Calculated properties

1. HfZr3Se8 (P-3m1), +0.8% equibiaxial strain in (0001): PBE+D3(BJ) lattice constant a 7.528 Å, lattice constant c 6.027 Å, density 6.084 g/cm³, mean distance to the nearest neighbour 2.681 Å, shortest distance from Hf to its first shell of neighbours 2.675 Å, longest distance from Hf to its first shell of neighbours 2.675 Å
2. SnSSe (R3m): PBE calculated smallest direct gap 0.677 eV
3. HgIn (R-3m): LDA+SOC density of states within about 0.2 eV of the Fermi level 0.428 states/eV per atom, mean Fermi velocity 12.14 10⁵ m/s
4. α-molybdic anhydride, [010], [100] shear strain component = +3.6%: LDA calculated band gap 1.25 eV [expt.: unstrained MoO3 (orthorhombic alpha-MoO3, Pnma): band gap = 3.2 eV]
5. SiSn (Pm-3m): PET-OMAD-S (machine-learned potential) volume 20.5 Å³/atom
6. NaP2SbSe6 (C2): PBE+D3(BJ) volume 26.0 Å³/atom
7. Zr4CoAu (I422), +2.4% shear strain between [100] and [001]: PBE calculated band gap 0.00 eV
8. CuPt-ordered GaAlAs2: GFN1-xTB (tight binding) bulk modulus 61 GPa
9. In2AlAs2Sb (Imm2), +2.4% uniaxial strain along [001], other dimensions held: LDA energy relative to the unstrained cell 3.434 meV/atom, uniaxial stress, positive in tension 1.917 GPa
10. In3AlP4 (P-43m), +1.2% equibiaxial strain in (001): PBE0@PBE calculated band gap 2.39 eV [expt.: In3AlP4 (alloy, P63mc): band gap = 2.05 eV (nanostructure, 300 K, cathodoluminescence)]
11. RhPt2 (P-3m1), +2.25% equibiaxial strain in (0001): PBE strain normal to the (0001) plane -1.995 %
12. Ti2SSe3 (P3m1): PBE+D3(BJ) volume 20.4 Å³/atom